{"compound": "alpha-NaAlO2", "space_group": "R-3m", "system": "-2.4% biaxial strain in the (0001) plane", "method": "GW (G0W0 from PBEsol)", "theoretical lowest direct bandgap [eV]": 7.673}
{"compound": "InGa₄Al₃N₈", "space_group": "Cm, #8", "system": "uniaxially strained by +1% along [001]", "method": "DFT (PBE)", "CBM effective mass [m₀]": 0.19}
{"compound": "ordered Mg₀.₄Zn₀.₆O", "space_group": "Immm, #71", "system": "under 4 GPa pressure", "method": "PET-OMat-S (machine-learned potential)", "average volume per atom [Å^3/atom]": 11}
{"compound": "CdPbTe₂", "space_group": "P3m1, #156", "method": "WC", "theoretical lowest direct bandgap [eV]": 0.642}
{"compound": "Cr₅In₃Ge", "space_group": "P-3c1, #165", "method": "DFT (PBE)", "unit-cell edge length a [angstrom]": 8.188, "c-axis lattice parameter [angstrom]": 5.341}
{"compound": "Y₂FeCo₃B₄", "space_group": "C222, #21", "system": "uniaxially strained by +3.6% along [001]", "method": "PET-OMAD-S (machine-learned potential)", "strain energy [meV/atom]": 13.18, "axial stress under uniaxial loading (tensile positive) [GPa]": 10.06}
{"compound": "Mg₂CdCo₃O₆", "space_group": "P3m1, #156", "method": "DFT (PBE)", "total magnetic moment per atom [μB per atom]": 0.8}
{"compound": "wurtzite zinc monoxide", "system": "uniaxially strained by +2% along [11-20]", "method": "GW (G0W0 from PBE)", "theoretical band gap [eV]": 1.7, "lab value": "unstrained ZnO (P63mc): band gap 3.37 eV (300 K)"}
{"compound": "CoFe", "space_group": "Pmm2, #25", "system": "(001) in-plane biaxial strain of -1%", "method": "DFT (PBEsol)", "total magnetic moment per atom [μB per atom]": 2.1, "lab value": "unstrained CoFe (CsCl type (B2), Pm-3m): saturation moment per atom 2.35 μB (atomically ordered)"}
{"compound": "Na₆Cl₅Br", "space_group": "Cmmm, #65", "system": "(010) in-plane biaxial strain of -1.5%", "method": "DFT (PBE)", "lowest zone-center optical phonon frequency (negative if imaginary) [cm-1]": 60.54, "average high-frequency dielectric constant": 2.561, "long-wavelength refractive index n∞ averaged over polarisation directions": 1.600}
{"compound": "boron monoarsenide", "space_group": "P6₃/mmc, #194", "system": "(0001) in-plane biaxial strain of +0.5%", "method": "DFT-LDA", "average volume per atom [Å^3/atom]": 18, "lab value": "unstrained BAs (F-43m): volume 13.63 Å³/atom (diffraction)"}
{"compound": "Cu3SbP2Cl2", "space_group": "Fmm2", "method": "PET-OMAD-S (machine-learned potential)", "remark": "without LO-TO splitting", "top zone-centre optical mode [cm-1]": 409}
{"compound": "HfNiGe₅", "space_group": "P4/mmm, #123", "method": "DFT (PBEsol)", "heat of formation [eV per atom]": -0.1}
{"compound": "Mg₃ZnS₃Se", "space_group": "Pmm2, #25", "system": "(001) in-plane biaxial strain of -1%", "method": "DFT (PBEsol)", "theoretical lowest direct bandgap [eV]": 2.509}
{"compound": "cadmium germanium nitride", "space_group": "R3m, #160", "system": "+2% equibiaxial strain in (0001), other strain components zero", "method": "DFT (PBE)", "nearest-neighbor distance averaged over all atoms [angstrom]": 1.966, "shortest N nearest-neighbour distance [angstrom]": 1.783, "distance from nitrogen to the furthest atom in its first coordination sphere [angstrom]": 2.338}
{"compound": "ZrSSe", "system": "sheet", "method": "MS2", "remark": "doubtful", "electron affinity (EA) [eV]": 5.2}
{"compound": "ordered Ga₀.₅Al₀.₅N", "space_group": "P3m1, #156", "system": "uniaxially strained by -2.25% along [0001]", "method": "PET-OMat-S (machine-learned potential)", "average volume per atom [Å^3/atom]": 11}
{"compound": "CuPt-ordered GaAs₀.₅Sb₀.₅", "system": "uniaxially strained by -1% along [1-100]", "method": "DFT (PBE)", "theoretical band gap [eV]": 0.0, "lab value": "unstrained GaAs0.5Sb0.5 (alloy, F-43m): band gap 0.81 eV"}
{"compound": "Ni2AlO4", "space_group": "Fd-3m", "method": "DFT (PBEsol)", "remark": "doubtful", "DOS within ~0.4 eV of EF [states/eV per atom]": 0.521, "spin polarization near EF [%]": 68.07}
{"compound": "ordered Li₃P₀.₅As₀.₅", "space_group": "P4/mmm, #123", "method": "DFT (PBE)", "heat of formation [eV per atom]": -0.5}
{"compound": "Pb2ZrSnO6", "space_group": "I4mm", "system": "-0.5% biaxial strain in the (001) plane", "method": "DFT (PBE)", "strain perpendicular to the (001) plane [%]": 0.464}
{"compound": "Sr₂InTaO₆", "space_group": "C2/m, #12", "method": "DFT (PBE)", "heat of formation [eV per atom]": -2.7}
{"compound": "EuGeP₂", "space_group": "P3m1, #156", "method": "DFT (r2SCAN)", "average vF [10⁵ m/s]": 1.559, "largest local magnetic moment (spin contribution) [Bohr magnetons]": 6.416}
{"compound": "Mg2CdO3", "space_group": "C2/m", "system": "+1.5% biaxial strain in the (100) plane", "method": "DFT-LDA", "average volume per atom [Å^3/atom]": 11}